Simulation summary

Calculations on B2 PdAl [Pm-3m] (+1% biaxial strain in the (110) plane, other dimensions held) with DFT-PBEsol (remark: without LO-TO splitting) yield a highest-frequency Γ mode without LO–TO splitting of 234 cm-1.
With PET-MAD-S 1.6 (machine-learned potential), we obtain for SiTi [Fm-3m] (remark: without LO-TO splitting) a highest-frequency Γ mode without LO–TO splitting of 422 cm-1.
With SevenNet-0 (machine-learned potential), we obtain for Sn2LaTaO6 [Pmm2] (remark: without LO-TO splitting) a highest-frequency Γ mode without LO–TO splitting of 832 cm-1.
With DFT-PBE, we obtain for Pb3SnTi2O9 [P4/mmm, tetragonal] (remark: without LO-TO splitting) a highest-frequency Γ mode without LO–TO splitting of 725 cm-1.
With DFT-PBE, we obtain for vacancy-ordered double perovskite cesium hexachloroplumbate(IV) (at 1.5 GPa) (remark: without LO-TO splitting) a highest-frequency Γ mode without LO–TO splitting of 259 cm-1.
With MACE-MPA-0 (machine-learned potential), we obtain for CdZnSn2Sb4 [I-4, tetragonal] (remark: without LO-TO splitting) a highest-frequency Γ mode without LO–TO splitting of 172 cm-1.
With DFT-PBEsol, we obtain for TiW [Cmmm] (-3% biaxial strain in the (001) plane) (remark: without LO-TO splitting) a highest-frequency Γ mode without LO–TO splitting of 252 cm-1.
With SevenNet-0 (machine-learned potential), we obtain for FeNi2 [I4/mmm, tetragonal] (remark: without LO-TO splitting) a highest-frequency Γ mode without LO–TO splitting of 289 cm-1.
Calculations on CoAgZn2 [P4/mmm, tetragonal] (under biaxial strain of -0.5% in the (001) plane) with DFT-PBE (remark: without LO-TO splitting) yield a highest-frequency Γ mode without LO–TO splitting of 228 cm-1.
Calculations on Ga3AlSb4 [P-4m2, tetragonal] with DFT-PBEsol (remark: without LO-TO splitting) yield a highest-frequency Γ mode without LO–TO splitting of 329 cm-1.
With DFT-PBEsol, we obtain for CaCuP [P63/mmc, hexagonal] (remark: without LO-TO splitting) a highest-frequency Γ mode without LO–TO splitting of 311 cm-1.
Calculations on willemite-II silicon nitride (under biaxial strain of +1% in the (001) plane) with DFT-PBE (remark: without LO-TO splitting) yield a highest-frequency Γ mode without LO–TO splitting of 896 cm-1. In experiments on unstrained Si3N4 (beta, P63/m), the highest zone-centre phonon is 1045 cm⁻¹ (ceramic, 300 K, micro-Raman).
Calculations on In2AlN2As [P3m1, trigonal] with PET-OMat-S (machine-learned potential) (remark: without LO-TO splitting) yield a highest-frequency Γ mode without LO–TO splitting of 554 cm-1.
With PET-OMat-S (machine-learned potential), we obtain for RuNi3Si8 [C2/m, monoclinic] (remark: without LO-TO splitting) a highest-frequency Γ mode without LO–TO splitting of 387 cm-1.
With DFT-PBEsol, we obtain for Cd2SSe [P3m1, trigonal] (under biaxial strain of -4.5% in the (0001) plane) (remark: without LO-TO splitting) a highest-frequency Γ mode without LO–TO splitting of 285 cm-1.
With PET-OMat-S (machine-learned potential), we obtain for NiAl5 [C2/m, monoclinic] (remark: without LO-TO splitting) a highest-frequency Γ mode without LO–TO splitting of 385 cm-1.
With CHGNet 0.3.0 (machine-learned potential), we obtain for hcp palladium (remark: without LO-TO splitting) a highest-frequency Γ mode without LO–TO splitting of 173 cm-1.
Calculations on a free-standing 2D crystal of tin monoselenide with DFT-PBE (remark: without LO-TO splitting) yield a highest-frequency Γ mode without LO–TO splitting of 193 cm-1.
With MACE-MPA-0 (machine-learned potential), we obtain for B3Al3P5As [Pmm2, orthorhombic] (remark: without LO-TO splitting) a highest-frequency Γ mode without LO–TO splitting of 458 cm-1.
With SevenNet-l3i5 (machine-learned potential), we obtain for MgZnO2 [P3m1, trigonal] (-1% strain applied along the [0001] axis) (remark: without LO-TO splitting) a highest-frequency Γ mode without LO–TO splitting of 510 cm-1.
Calculations on NbCoPb [F-43m, cubic] (+4.5% biaxial strain in (110), no Poisson relaxation) with PET-OMAD-S (machine-learned potential) (remark: without LO-TO splitting) yield a highest-frequency Γ mode without LO–TO splitting of 203 cm-1.
With DFT-PBE, we obtain for cubic STO [Pm-3m, cubic] (+1% biaxial strain in (001), no Poisson relaxation) (remark: without LO-TO splitting) a highest-frequency Γ mode without LO–TO splitting of 498 cm-1. In experiments on unstrained SrTiO3 (cubic perovskite, Pm-3m), the highest zone-centre phonon is 546 cm⁻¹ (earlier experimental reports).
Calculations on SOD-magnesium oxide (under biaxial strain of -2% in the (001) plane) with DFT-PBE (remark: without LO-TO splitting) yield a highest-frequency Γ mode without LO–TO splitting of 708 cm-1. Measurements on unstrained MgO (rocksalt, Fm-3m) find a highest zone-centre phonon of 396.5 cm⁻¹ (single crystal, 295 K, infrared reflectance).
Calculations on Ru6CoNiSi4 [Pm] with PET-OMat-S (machine-learned potential) (remark: without LO-TO splitting) yield a highest-frequency Γ mode without LO–TO splitting of 390 cm-1.
Calculations on AuBiSe2 [P3m1] with PET-OMAD-S (machine-learned potential) (remark: without LO-TO splitting) yield a highest-frequency Γ mode without LO–TO splitting of 163 cm-1.
Calculations on CdHgSeTe [P3m1, trigonal] with PET-OMAD-S (machine-learned potential) (remark: without LO-TO splitting) yield a highest-frequency Γ mode without LO–TO splitting of 160 cm-1.
Calculations on ZrCl4 [P2/c] (-2.4% uniaxial strain along [100]) with PBE+D3(BJ) (remark: without LO-TO splitting) yield a highest-frequency Γ mode without LO–TO splitting of 397 cm-1.
With optB88-vdW, we obtain for HfSiS [P4/nmm, tetragonal] (remark: without LO-TO splitting) a highest-frequency Γ mode without LO–TO splitting of 335 cm-1.
With DFT-PBE, we obtain for A7 antimony (-2% strain applied along the [11-20] axis) (remark: without LO-TO splitting) a highest-frequency Γ mode without LO–TO splitting of 153 cm-1. Experiment gives unstrained Sb (R-3m) a highest zone-centre phonon of 155.8 cm⁻¹ (single crystal, 7 K, femtosecond pump-probe reflectivity).
With MACE-MPA-0 (machine-learned potential), we obtain for TiTaWCo9 [P4mm, tetragonal] (remark: without LO-TO splitting) a highest-frequency Γ mode without LO–TO splitting of 274 cm-1.
With PET-MAD-S 1.6 (machine-learned potential), we obtain for L12 lanthanum tristannide [Pm-3m, cubic] (uniaxial ε_[001] = +2.25%, ε⊥ = 0) (remark: without LO-TO splitting) a highest-frequency Γ mode without LO–TO splitting of 122 cm-1.
Calculations on SnSi4Ge5 [I-4m2, tetragonal] with DFT-r2SCAN (remark: without LO-TO splitting) yield a highest-frequency Γ mode without LO–TO splitting of 402 cm-1.